Simulation summary

We ran DFT-PBE on TlBiSe2 in Amm2 and found that its mean atomic volume is 33.2 Å3/atom.
We ran DFT (r2SCAN) on CdAs2O6 in No. 162 and found that its mean atomic volume is 11.1 Å3/atom. When it is measured, the volume is 10.91 Å³/atom (293 K, diffraction).